Q: What does DFT (PBE) give for rhombohedral Sn₃MoS₈ [R3̄m]?
A: The lattice constant a is 7.501 Å and the lattice constant c is 17.76 Å.

Task: estimate the r2SCAN+rVV10 result for monoclinic MoCrW₂O₁₂ [Cm] (remark: doubtful).
Answer: hole mass (harmonic mean over directions) 1.622 m_e and energy of mixing from WMoO6 and WCrO6 in the Pm structure 2.670 meV/atom

Q: What does DFT (PBEsol) give for inverse perovskite potassium auride oxide?
A: The shear modulus (Hill average) is 12.66 GPa, the Young's modulus (Hill average) is 31.70 GPa, the elastic constant C11 is 46.76 GPa, the elastic constant C12 is 8.59 GPa and the elastic constant C44 is 9.56 GPa.

Task: estimate the PET-OMat-S (machine-learned potential) result for L10 NiFe.
Answer: bulk modulus 171 GPa

Task: estimate the r2SCAN meta-GGA result for monoclinic CaCdMgO₃ [C2/m].
Answer: density 4.387 g/cm³, mean distance to the nearest neighbour 2.130 Å, lattice constant a 11.41 Å, lattice constant b 3.755 Å, lattice constant c 7.949 Å and β of the conventional cell 91.40 °

Q: What does MACE-MPA-0 (machine-learned potential) give for a sheet of RuOCl2 [Immm] (1 layer) (remark: doubtful: it includes the strain energy of another functional's geometry)?
A: The energy of formation is -0.92 eV per atom.

Task: estimate the DFT (PBEsol) result for an orthorhombic Hf₃C₂N(001) slab [Immm] (4.8 Å thick layer).
Answer: work function 3.81 eV

Task: estimate the DFT (PBE) result for Cl substituting for Te (next to 3 In and 3 Sb) in a sheet of InSbTe3 (1 in 12).
Answer: work function 4.50 eV

Q: What does DFT (PBE) give for I substituting for Se (site 2 of 3) in trigonal ZrHf₂Se₆ [P3̄m1] (on 1 of 24 sublattice sites)?
A: The calculated gap between filled and empty levels is 0.000 eV.

Task: estimate the DFT-LDA result for a sheet of MoSSe [Pm] (2 layers) (remark: doubtful).
Answer: ionization potential 5.31 eV

Task: estimate the DFT (PBEsol) result for N substituting for O (site 3 of 4) in MgZn3O4 [Pm] (6.25% N).
Answer: lattice constant a 5.173 Å, lattice constant b 3.263 Å, lattice constant c 5.625 Å, mean distance from the doped site to its 4 nearest neighbours 1.964 Å and change in volume per atom 0.107 %

Task: estimate the PET-MAD-S 1.6 (machine-learned potential) result for tetragonal BTaO₄ [I4₁/amd].
Answer: volume 8.8 Å³ per atom
As measured, it has a volume of 8.82 Å³/atom (diffraction).

Q: What does PBE+D3(BJ) give for trigonal Ta₂Mo₂S₇Se [P3m1]?
A: The lattice constant a is 3.242 Å and the lattice constant c is 24.21 Å.

Task: estimate the DFT (PBEsol) result for hexagonal In₂CO [P6̄m2].
Answer: lattice constant a 3.872 Å and lattice constant c 4.724 Å

Q: What does r2SCAN meta-GGA give for the (10-10) surface of Fe2P-type Pt2Ge [P-62m] (5.9 Å film)?
A: The work function is 5.07 eV.

Q: What does PET-OMAD-S (machine-learned potential) give for trigonal ordered InP₀.₅Sb₀.₅ [P3m1]?
A: The lowest optical phonon at the zone centre (negative if imaginary) is 39.74 cm⁻¹.

Task: estimate the r2SCAN+D3(BJ) result for a free-standing 2D crystal of monoclinic TiHfS₂Se₂ [P2/m] (3 layers thick).
Answer: electron affinity 5.56 eV

Q: What does r2SCAN meta-GGA give for Fe substituting for Co (site 2 of 2) in C14 TaCo2 [P63/mmc] (12.5% Fe)?
A: The density of states within about 0.4 eV of the Fermi level is 1.210 states/eV per atom, the spin polarisation near the Fermi level is -16.97 %, the net spin moment of the cell is 6.936 μB and the largest spin moment on one atom is 2.334 μB.

Q: What does DFT (PBEsol) give for a neutral O vacancy (site 4 of 4) in trigonal ordered Cd₀.₂₅Zn₀.₇₅O [P3m1] (32-atom supercell, referenced to the pure elements)?
A: The defect formation energy is 4.33 eV.

Q: What does DFT-LDA give for monoclinic VTiO₄ [Cm]?
A: The volume is 11.1 Å³ per atom.

Q: What does DFT (PBEsol) give for N substituting for O (6-fold site) in tetragonal BST50 [I4mm] (on 1 of 18 sublattice sites)?
A: The lattice constant a is 5.563 Å, the lattice constant c is 7.964 Å, the mean distance from the doped site to its nearest neighbour is 1.941 Å and the change in volume per atom is 0.324 %.

Task: estimate the PET-OMat-S (machine-learned potential) result for a MoPt2-type Pt₂V(001) slab (8.4 Å thick layer).
Answer: surface energy 2.04 J/m²

Task: estimate the EAM (force field) result for cubic FeCo₃ [Pm3̄m].
Answer: volume 11.3 Å³ per atom

Q: What does HSEsol give for Mg substituting for Sc in thortveitite (scandium disilicate) [C2/m] (25% Mg-doped)?
A: The calculated widest gap near the Fermi level is 5.677 eV, the calculated gap between filled and empty levels is 0.000 eV, the net spin moment of the cell is 1 μB and the largest spin moment on one atom is 0.212 μB.